Simulation summary

According to r²SCAN-L, rhombohedral HgSTe₄Zn₄ (No. 160) (+1% strain applied along the [11̄00] axis) (remark: doubtful: the gap is so narrow that the bands may be crossed or inverted) has a calculated smallest direct gap of 0.125 eV. At the mBJ level, tetragonal Ag₂LiS₄Sb (No. 82) shows a calculated smallest direct gap of 1.682 eV. According to r²SCAN0, BiTeF (P3m1) (-0.8% uniaxial strain along [11-20]) has a calculated smallest direct gap of 2.624 eV. At the DFT (PBEsol) level, tetragonal BGa₄Sb₅ (No. 82) shows a calculated smallest direct gap of 0.427 eV. According to vdW-DF3-opt1, monoclinic Bi₂InSbTe₆ (No. 8) has a calculated smallest direct gap of 0.603 eV. At the DFT (PBEsol) level, orthorhombic CuKSe (No. 63) shows a calculated smallest direct gap of 1.706 eV. As measured, CdS (P63mc) has a band gap of 2.42 eV. According to DFT-LDA, wurtzite cadmium sulphide has a calculated smallest direct gap of 0.851 eV. At the HISS level, tetragonal BeS₅Zn₄ (No. 119) (biaxially strained by +2.4% in the (001) plane, cell otherwise fixed) shows a calculated smallest direct gap of 4.108 eV, a strain energy per atom of 11.78 meV/atom and a mean in-plane stress (negative in compression) of 4.058 GPa. At the SCAN0 level, rhombohedral BiLaO₃ (No. 148) shows a calculated smallest direct gap of 5.022 eV. At the GW (G0W0 from r²SCAN) level, triclinic AsGaSSe₃ (No. 1) (at the lattice parameters of InAsSSe₃) shows a calculated smallest direct gap of 2.497 eV. At the HSE03 level, rhombohedral Sb₂Se₂Te (No. 166) (at a pressure of 3 GPa) shows a calculated smallest direct gap of 0.377 eV. In the lab, Cd0.25Zn0.75S (alloy, P63mc) shows a band gap of 3.2 eV (film, optical absorption). According to B3LYP, CdZn3S4 (Amm2) (-0.8% biaxial strain in the (001) plane) has a calculated smallest direct gap of 3.112 eV.